According to DFT (PBEsol), AuPd3 (I4/mmm, #139) (biaxial ε∥ = -2.25%, (100) plane) (remark: without LO-TO splitting) has a highest zone-center phonon frequency of 222 cm⁻¹. At the DFT (PBEsol) level, Al2GaN2P (Cm, #8) (biaxial ε∥ = +1.2%, (100) plane) (remark: doubtful: the gap is so narrow that the bands may be crossed or inverted) shows a computed smallest direct gap of 0.135 eV. At the HSE06 hybrid DFT level, Pb2TlKCl6 (R3, #146) (biaxial ε∥ = +2%, (10-10) plane) shows a computed band gap of 3.86 eV. At the r2SCAN meta-GGA level, LiIO3 (P63) shows a volume of 13.4 Å³ per atom. Experimentally, it has a volume of 13.44 Å³/atom (diffraction). According to r²SCAN+rVV10, CaTa2O6 (P4/mmm) has a formation energy of -3.27 eV per atom. According to DFT (PBEsol), LaLuCu2O2Se2 (P4mm) (-1% biaxial strain in the (100) plane) (remark: doubtful) has a mean electronic relative permittivity of 8.621 and a long-wavelength refractive index (mean over directions) of 2.936. According to rVV10, CrNi2S4 (I-42m, #121) has a formation energy of -0.58 eV per atom. According to DFT (PBEsol), Zr3HfCN3 (Pmm2, #25) has a bulk modulus of 264 GPa.